compound & symmetry & functional & computed band gap [eV] & observed \\
\hline
Au$_3$InSb$_2$ & I4/mmm, tetragonal & r²SCAN & 0.0 & - \\
K$_{24}$Bi$_7$AuCl$_{48}$ & P$\bar{1}$, triclinic & HSEsol & 2.1 & - \\
PtHf7V8W4O48 & P1 & HSE06 & 3.8 & - \\
RbZnP & P6$_3$/mmc, hexagonal & HSE06 & 1.4 & - \\
SrSn$_3$F$_{12}$ & P2$_1$, monoclinic & HSE06 & 4.9 & - \\
Sr6P3N & R-3 & HSE06 & 1.5 & - \\
K$_7$Hg$_4$TlTe$_4$ & P$\bar{4}$3m, cubic & r²SCAN+rVV10 & 1.4 & - \\
zircon-type ZrSiO$_4$ & - & PBE0 & 7.3 & band gap 6.5 eV (body-centred tetragonal, approximate experimental value) \\
Sr$_3$Cl$_2$F$_4$ & Amm2, orthorhombic & HSE06 & 7.2 & - \\
Bi$_4$PtTe$_3$ & R$\bar{3}$m, rhombohedral & r²SCAN+D4 & 0.0 & - \\
Y$_2$VO$_4$(PO$_4$) & I$\bar{4}$m2, tetragonal & TASK & 3.9 & - \\
CsC5 & C2/m & HSE06 & 0.0 & - \\
AgIrO$_3$ & Pn$\bar{3}$, cubic & r²SCAN & 0.0 & - \\
LiMg4InS6 & C2/m & HSE06 & 2.9 & - \\
kusachiite (bismuth cuprate) & - & r²SCAN & 1.3 & band gap 1.48 eV \\
SrAcAlTiO$_6$ & P4/nmm, tetragonal & HSE06 & 4.7 & - \\
Cs$_3$YAs$_2$ & Ibam, orthorhombic & HSE06 & 1.2 & - \\
w-boron monoarsenide & - & HSE06 & 1.8 & BAs (cubic (zinc blende), F-43m): band gap 1.82 eV (single crystal, 300 K, UV-visible absorption) \\
Ra$_2$InSb$_2$F & P4$_2$/mcm, tetragonal & r²SCAN+rVV10 & 1.1 & - \\
(H3O)8NiSn3Cl24·32H2O & P-1 & an optimally tuned hybrid with spin-orbit coupling & 3.4 & - \\
Sc$_4$Hf$_3$N$_8$ & R$\bar{3}$m, rhombohedral & r²SCAN & 0.0 & - \\
LaHf6N9 & P-31m & PBEsol & 1.5 & - \\
LiMgCd2ZnAlS6 & P1 & HSE06 & 3.4 & - \\
NaCaAlAs2 & Cmc21 & r²SCAN+rVV10 & 1.5 & - \\
rock salt caesium fluoride & - & HSE06 & 7.4 & band gap 9.8 eV (single crystal, direct) \\
Cs2HgSiTe4 & C2 & HSE06 & 2.0 & - \\
PbMg3Ti4O12 & R-3 & G0W0 with spin-orbit coupling & 4.8 & - \\
KScTe2 & R-3m & HSE06 & 1.6 & - \\
carborundum & R3m, rhombohedral & HSE06 & 2.9 & SiC (phase not stated): band gap 3.2 eV \\
Cs$_2$NiTe$_2$S & P1, triclinic & HSE06 & 1.8 & - \\
NiBaO2 & Pnma & HSE06 & 3.2 & - \\
GdCu$_8$Cd$_3$InGe$_3$Te$_4$Se$_{12}$ & Pm, monoclinic & HSE06 & 1.0 & - \\